DFT results

cubic calcium metasilicate perovskite (Pm-3m), (110) plane strained biaxially by +3%
functional: LDA
static dielectric constant: 28.1
expt.: unstrained CaSiO3 (wollastonite, P-1): static permittivity = 6 (at 10 kHz)

NaLiMgS2 (P3m1)
functional: PBEsol
static dielectric constant: 8.1

aluminum nitride (F-43m), -3% [110] uniaxial strain
functional: r2SCAN
static dielectric constant: 7.9
expt.: AlN (F-43m): static permittivity = 8.07 (film, from the ellipsometric dielectric function)

brookite (titania), +0.8% [001] uniaxial strain
functional: r2SCAN
static dielectric constant: 62.3
expt.: unstrained TiO2 (brookite, Pbca): static permittivity = 78 (mean over directions)

AgTe2Y (P-3m1)
functional: PBEsol
remark: doubtful
static dielectric constant: 27.7

LaNbO4 (Cmc21)
functional: PBEsol
static dielectric constant: 114.5
expt.: LaNbO4 (C2/c): static permittivity = 19.3 (ceramic, microwave frequency)

K2PtS2 (Cmc2_1), P = 3 GPa
functional: PBEsol
static dielectric constant: 8.2

KTlS5 (Cm)
functional: r2SCAN
static dielectric constant: 9.4

Ag2Cs2KP2Rb (Pm)
functional: PBEsol
remark: doubtful
static dielectric constant: 12.6

aluminium selenide (I4_1md)
functional: PBEsol
static dielectric constant: 7.7

BrClO4Pb2Sb2 (Amm2), -1.6% [001] uniaxial strain
functional: r2SCAN
static dielectric constant: 27.1

BaMgTe2 (R3m)
functional: r2SCAN
static dielectric constant: 15.8

InGaZnO4 (R3m), -0.75% uniaxial strain along [1-100]
functional: PBEsol
remark: doubtful
static dielectric constant: 11.5

Zn3CdTe4 (Amm2)
functional: SOGGA11
static dielectric constant: 9.2

NaS3Tl (Cm)
functional: r2SCAN
static dielectric constant: 14.8

CaBr4 (P-1)
functional: r2SCAN
static dielectric constant: 11.1

AlAsGa2P2 (Imm2), (010) plane strained biaxially by +1%
functional: PBEsol
static dielectric constant: 12.8

Mg6O7Zn (I4/mmm)
functional: PBEsol
static dielectric constant: 11.4

CdS4Zn3 (R3m), P = 6 GPa
functional: PBEsol
static dielectric constant: 8.6

Cd2YAsO6 (R3)
functional: r2SCAN
static dielectric constant: 19.6

MgCdS2 (I-42d)
functional: LDA+U
static dielectric constant: 7.8

NOTa (I4_1md), biaxially strained by +1.5% in the (001) plane, cell otherwise fixed
functional: PBEsol
static dielectric constant: 45.2

GaHfLiPt (F-43m)
functional: PBEsol
static dielectric constant: 23.5

Cd3Mg2Se5 (I-4m2)
functional: r2SCAN
static dielectric constant: 8.5